Calculated properties

MgCdZnO3 [P3m1], +2% biaxial strain in the (11-20) plane
functional: PBE
theoretical band gap: 0.95 eV

tetragonal ordered Ge$_{2.5}$Si$_{0.5}$N$_{4}$ [I$\bar{4}$], -4.5% biaxial strain in the (100) plane, other dimensions held
functional: PBEsol
theoretical band gap: 3.02 eV

cubic ordered BeSe$_{0.75}$S$_{0.25}$ [P$\bar{4}$3m]
functional: PBE
theoretical band gap: 2.59 eV

monoclinic CoNiCu [C2], -1.5% biaxial strain in the (010) plane
functional: AM05
theoretical band gap: 0.00 eV

monoclinic ordered SnS$_{1.25}$Se$_{0.75}$ [Cm], -4.5% biaxial strain in the (100) plane
functional: LDA
theoretical band gap: 0.00 eV
measured: unstrained SnS1.25Se0.75 (alloy, P-3m1): optical gap = 1.71 eV (300 K, piezoreflectance)

AgGaSSe [Pm], -0.75% biaxial strain in the (010) plane
functional: LDA
theoretical band gap: 0.00 eV
measured: AgGaSSe (alloy, I-42d): band gap = 2.33 eV (nanostructure, UV-vis absorption edge extrapolation)

tetragonal Ge$_{3}$STe$_{2}$ [I4/mmm]
functional: r²SCAN
theoretical band gap: 0.00 eV

GeSe, 2D sheet, +2.25% uniaxial strain along a shortest lattice vector
functional: HSE06@PBE
theoretical band gap: 1.25 eV

Nb2W3C2N3 [Pm]
functional: AM05
theoretical band gap: 0.00 eV

hexagonal ordered W$_{0.75}$Mo$_{0.25}$Se$_{2}$ [P$\bar{6}$m2], at 2 GPa
functional: HSE06@PBE
theoretical band gap: 1.10 eV

WSe$_{2}$, 2D sheet
functional: PBE
theoretical band gap: 1.55 eV

orthorhombic TiF$_{2}$Cl$_{2}$ [Cmmm], +1% biaxial strain in the (010) plane
functional: rev-vdW-DF2
theoretical band gap: 1.20 eV

orthorhombic HCrO$_{2}$ [Pnma]
functional: HSE06
theoretical band gap: 3.95 eV
measured: HCrO2 (phase not stated): optical gap = 3.0 eV (n-type inner layer of passive film on Cr, pH 8.5 buffer, photocurrent spectroscopy)

triclinic SnGeBi$_{2}$Te$_{5}$ [P1], P1 order with 56% unlike pairs
functional: PBE
remark: doubtful: the k-points may have missed a band edge, or a crossing of bands
theoretical band gap: 0.29 eV

orthorhombic ordered W$_{0.25}$Mo$_{0.75}$Te$_{2}$ [Pmm2], -1.6% biaxial strain in the (010) plane
functional: LDA
theoretical band gap: 0.69 eV

trigonal MnNbAs$_{2}$ [P$\bar{3}$m1], -2% biaxial strain in the (0001) plane
functional: PW91
theoretical band gap: 0.00 eV

TiWO5 [I4mm]
functional: LDA
theoretical band gap: 0.56 eV

ZnAl2O4 spinel [Fd-3m]
functional: PBE
theoretical band gap: 4.10 eV

tetragonal GeSb$_{2}$Te$_{4}$ [I$\bar{4}$m2], at 3 GPa
functional: PBE
theoretical band gap: 0.00 eV

rhombohedral GaP [R$\bar{3}$m]
functional: PBE0@PBE
theoretical band gap: 2.07 eV
measured: GaP (phase not stated): band gap = 2.25 eV (298 K, from conductivity slope or optical absorption edge, not stated which)

tetragonal Ba$_{2}$TiSi$_{2}$O$_{8}$ [P4bm]
functional: HSE06
theoretical band gap: 5.98 eV

monoclinic SnSi$_{2}$ [C2/m]
functional: LDA
theoretical band gap: 0.31 eV

monoclinic PbGeCO$_{6}$ [P2], at 2.5 GPa
functional: HSE06
theoretical band gap: 2.51 eV

monoclinic NbMo$_{3}$C$_{2}$N$_{2}$ [Pm], -0.8% biaxial strain in the (010) plane
functional: BLYP
theoretical band gap: 0.00 eV